Computed values

## (101) C3A surface (No. 139), 10.8 Å thick film
HISS results
electron affinity: 1.5 eV

## (110) Ca2AgIn surface (No. 225), 10.5 Å thick film
HSE06 results
E_vac − E_F: 3.2 eV

## Li2SrPH (No. 63)
PET-OMAD-S (machine-learned potential) results
Debye characteristic temperature from elastic data: 441.6 K

## (100) zinc tantalate surface (No. 44), 5.6 Å thick film
HISS results
remark: doubtful: it includes the strain energy of another functional's geometry
surface energy σ: 0.9 J/m²

## YPt2Ni3 (No. 191)
r2SCAN results
D(E) averaged from about 0.4 eV below to about 0.4 eV above E_F: 0.778 states/eV per atom
spin polarization around the Fermi energy: -43.82 %
G_Hill: 76.92 GPa
polycrystalline Young's modulus (Hill): 201.3 GPa
C11: 273.4 GPa
C12: 134.1 GPa

## SrScPO (No. 26), sulfur on the oxygen site, on 1 of 8 sublattice sites
r2SCAN results
length of lattice vector a: 4.628 Å
b: 6.859 Å
unit-cell parameter c: 6.123 Å
avg. dopant–NN distance (2 neighbors): 2.448 Å
change in average atomic volume: 2.268 %

## RbK2SbBr6 (No. 146), neutral antimony vacancy, supercell size: 40 atoms
r²SCAN+D3(BJ) results
net spin magnetization integrated over the cell: 3 μB
highest spin magnetic moment among all atomic sites: 0.437 μB

## MgHf12Al3 (No. 123), neutral magnesium-on-aluminum antisite (site 1 of 2), supercell size: 32 atoms
PBEsol results
D(E) averaged from about 0.4 eV below to about 0.4 eV above E_F: 0.762 states/eV per atom

## (11-20) silver aluminium diselenide surface (No. 166), 3.7 Å thick film
SCAN results
electron affinity: 3.6 eV

## In2TeMoO8 (No. 65)
HSE06 results
conduction-band effective mass: 0.63 m₀

## ZrSeS (Imma)
GW (G₀W₀@r²SCAN) results
computed bandgap energy: 0.8 eV
experiment: ZrSeS (alloy, P-3m1): band gap = 1.32 eV (optical absorption)

## (100) MgBiS2Br surface (No. 12), 18.9 Å thick film
HISS results
computed bandgap energy: 2.3 eV

## CaAl2Se4 (Cccm), neutral Al-on-Se antisite (site 2 of 2), 28-atom cell
PBEsol results
net spin magnetization integrated over the cell: 1 μB
highest spin magnetic moment among all atomic sites: 0.203 μB

## TbRuGa3 (Pm-3m), neutral O interstitial, 30-atom cell, from the pure elements
MACE-MPA-0 (machine-learned potential) results
ΔE_f: -2.8 eV

## (001) Ba2Ag2S2Se surface (No. 12), 17.8 Å thick film
HSE06 results
surface energy σ: 0.3 J/m²

## BaMg2Zn2Ge2 (No. 166)
PET-OMat-S (machine-learned potential) results
lowest zone-center optical phonon frequency (negative if imaginary): 54.00 cm-1

## (110) W5Mo4 surface (No. 139), 13.3 Å thick film
PET-OMat-S (machine-learned potential) results
surface energy σ: 2.9 J/m²

## Tl2ZrF6 (No. 164)
LAK results
computed maximum gap around the Fermi energy: 5.387 eV
computed E_gap (HOMO-LUMO): 5.387 eV

## Zr5Cu2Al (No. 12), gallium on the aluminum site, on 1 of 4 sublattice sites
vdW-DF3-opt2 results
D(E) averaged from about 0.4 eV below to about 0.4 eV above E_F: 0.875 states/eV per atom

## OsSi2 (Cmce), Mn substituting for Os (site 2 of 2), 1 in 8
r2SCAN results
net spin magnetization integrated over the cell: 1 μB
highest spin magnetic moment among all atomic sites: 1.410 μB

## ordered Hf0.6Zr0.4SSe (No. 8), 2D sheet, thickness 1 layer
r²SCAN+D3(BJ) results
remark: doubtful
conduction-band effective mass: 0.42 m₀

## Mg3NbCo8 (No. 156), neutral magnesium vacancy (next to 12 Co and 4 Mg), supercell size: 36 atoms
r²SCAN+rVV10 results
D(E) averaged from about 0.4 eV below to about 0.4 eV above E_F: 0.827 states/eV per atom
spin polarization around the Fermi energy: -48.78 %
highest spin magnetic moment among all atomic sites: 1.885 μB

## Ni2CuAuTe8 (No. 12)
LDA results
D(E) averaged from about 0.4 eV below to about 0.4 eV above E_F: 0.551 states/eV per atom

## (100) ordered Mg0.5Hg0.5Te surface (No. 31), 4.6 Å thick film
r²SCAN+rVV10+SOC results
remark: doubtful: it includes the strain energy of another functional's geometry
surface energy σ: 0.3 J/m²

## (110) lithium iodide surface (No. 225), 10.5 Å thick film
LDA results
electron affinity: 2.5 eV
experiment: LiI (Fm-3m): electron affinity = 1.4 eV

## (11-20) ordered Mg0.5Zn0.5S0.5Se0.5 surface (No. 160), 6.0 Å thick film
vdW-DF-cx results
computed bandgap energy: 2.8 eV

## (110) Fe2CoAl surface (No. 216), 8.0 Å thick film
HISS results
remark: doubtful: the cells may be in different spin or electronic states, so their differences needn't come from the stated change
net magnetic moment μ: 1.8 μ_B/atom

## HgZn2SSe2 (No. 1)
DD-RSH-CAM results
computed bandgap energy: 1.8 eV

## (001) VIr2Al8 surface (No. 71), 11.1 Å thick film
TM results
E_vac − E_F: 4.7 eV

## LiFeO3 (No. 148), neutral interstitial hydrogen atom, supercell size: 40 atoms
HSE12s results
remark: doubtful
computed maximum gap around the Fermi energy: 2.067 eV

## ordered Cs1.5Li1.5As (No. 166), neutral lithium vacancy, supercell size: 32 atoms
vdW-DF-cx results
net spin magnetization integrated over the cell: 1 μB
highest spin magnetic moment among all atomic sites: 0.363 μB

## lead diselenide (No. 140), chlorine on the selenium site, on 1 of 16 sublattice sites
r2SCAN results
ΔE_sub: -0.4 eV